First-principles data

## Ca4As2BrI [R-3m]
HLE17 results
calculated smallest direct gap: 2.340 eV

## GaAl2N3 (gallium aluminum nitride) [P4/nmm], (110) biaxial strain, ε = -1.2%
DFT-HSE06 results
calculated smallest direct gap: 3.824 eV
observed: GaAl2N3 (alloy, P63mc): band gap 4.87 eV (film, optical transmittance and reflectance)